Computed values

Hf2TiCoV4Ge4 (space group Amm2), at 5 GPa
functional: PET-OMat-S (machine-learned potential)
remark: without LO-TO splitting
ω_max(Γ): 330 cm⁻¹

YCu2GeSi (space group I4mm)
functional: LDA
calculated electronic band gap: 0.00 eV

hexagonal VSi2, (11-20)-plane biaxial strain: +2%, cell clamped out of plane
functional: r2SCAN
lowest zone-center optical phonon frequency (negative if imaginary): 158.6 cm⁻¹

Sr2LaNbO6 (space group C2/m), on the lattice of Ba2LaNbO6
functional: r2SCAN
remark: without LO-TO splitting
ω_max(Γ): 709 cm⁻¹

K2TeCl4 (space group No. 139)
functional: r2SCAN
calculated electronic band gap: 2.28 eV

Sc4Si3 (space group No. 220)
functional: HSE06
calculated electronic band gap: 0.00 eV

InGaAsP (space group No. 9)
functional: HSE06
D_calc: 4.990 g/cc
nearest-neighbor distance averaged over all atoms: 2.446 Å
lattice parameter a: 8.200 Å
cell parameter along the b axis: 8.200 Å
unit cell dimension c: 7.045 Å
angle between the a and c axes of the conventional cell: 125.3 deg

tetragonal zircon BiVO4 (space group No. 141)
functional: PET-OMAD-S (machine-learned potential)
lowest zone-center optical phonon frequency (negative if imaginary): 72.24 cm⁻¹

BaWO3 (space group No. 221)
functional: r2SCAN
density of electronic states g(E) within roughly 0.2 eV on either side of the Fermi level: 0.335 states/eV per atom

AlB2P3 (space group No. 156), pressurized to 10 GPa
functional: PBEsol
density of electronic states g(E) within roughly 0.4 eV on either side of the Fermi level: 0.179 states/eV per atom

Zn4SSe2Te (space group No. 38)
functional: LC-ωPBE
calculated electronic band gap: 6.53 eV

thortveitite-type In2Ge2O7 (space group No. 12)
functional: PBEsol
remark: without LO-TO splitting
ω_max(Γ): 979 cm⁻¹

Au4Zn (space group No. 139)
functional: PET-OMat-S (machine-learned potential)
remark: without LO-TO splitting
ω_max(Γ): 160 cm⁻¹

Ti2Se (space group No. 194), (0001) in-plane biaxial strain of -3.6%
functional: PBEsol
volume per atom: 16.1 Å³/atom
expt.: unstrained Ti2Se (Pnnm): volume = 16.46 Å³/atom (diffraction)

Mg4Se3Te (space group No. 8)
functional: PBEsol
calculated lowest direct band-gap energy E_dir: 1.952 eV

Sc2SSe2 (space group No. 71), pressurized to 2 GPa
functional: PBEsol on HSE06 bands + SOC
directionally averaged electron mobility at 300 K: 112.1 cm² V⁻¹ s⁻¹
orientation-averaged mobility of holes at 300 K: 165.1 cm² V⁻¹ s⁻¹

Mg4ZnCdSe6 (space group No. 12)
functional: MACE-MPA-0 (machine-learned potential)
bulk elastic modulus: 62 GPa

Ti2Rh2Co3Ni (space group No. 69), under uniaxial strain of +1.2% in the [001] direction
functional: PBEsol
volume per atom: 12.0 Å³/atom

CsMgN3O6 (space group No. 146)
functional: r2SCAN
lowest zone-center optical phonon frequency (negative if imaginary): 83.98 cm⁻¹
average high-frequency dielectric constant: 2.718
n_∞ (orientational average): 1.649
birefringence n_∥ − n_⊥ relative to the optic axis: -0.041

Zr3Rh2Cu (space group No. 123)
functional: PET-MAD-S 1.6 (machine-learned potential)
volume per atom: 17.6 Å³/atom

Ca2RhCuGa (space group No. 44), pressurized to 1.5 GPa
functional: r2SCAN+SOC
volume per atom: 20.1 Å³/atom

NaBTiO4 (space group No. 82)
functional: MACE-MPA-0 (machine-learned potential)
C44: 27.63 GPa
Poisson's ratio (Hill): 0.246
polycrystalline longitudinal sound velocity: 6.163 km s⁻¹
polycrystalline transverse sound velocity: 3.577 km s⁻¹
Θ_D (elastic): 500.9 K

ScPbO2Cl (space group No. 107)
functional: PBEsol
volume per atom: 17.3 Å³/atom

Ag2Zr2Zn (space group I4/mmm)
functional: N12
density of electronic states g(E) within roughly 0.2 eV on either side of the Fermi level: 0.916 states/eV per atom